Simulation summary

Cu2CdGeSe2S2 (Fmm2)
functional: HSE
computed VBM–CBM gap: 1.3 eV

Rh2NiAl3 (P2/m)
functional: HISS
computed VBM–CBM gap: 0.0 eV

NiSn3 (P63/m, hexagonal), (0001) surface plane, 5.9 Å thin film
functional: GGA-PBEsol
computed VBM–CBM gap: 0.0 eV

ordered Mg0.5Hg0.5I (R-3m, rhombohedral), (11-20) surface plane, 8.2 Å thin film
functional: sX-LDA
remark: doubtful: the cells may differ in a second way, such as a distortion that only some of them made, so their differences needn't come from the stated change
computed VBM–CBM gap: 2.3 eV

HfNbTi2C4 (Cm), (010) surface, 6.3 Å film
functional: r2SCAN+D3(BJ)-ATM
computed VBM–CBM gap: 0.0 eV

Al5PAsSb3 (R3m), (11-20) surface, 6.3 Å film
functional: HSE
computed VBM–CBM gap: 0.7 eV

LiIO3 (P63), (10-10) surface, 18.7 Å film
functional: GGA-PBEsol
computed VBM–CBM gap: 3.5 eV
measured: bulk LiIO3 (P63): band gap = 4.43 eV (experimental indirect gap at room temperature)

Cs2Ba2AsSb (P4mm, tetragonal)
functional: RS-DDH
computed VBM–CBM gap: 1.6 eV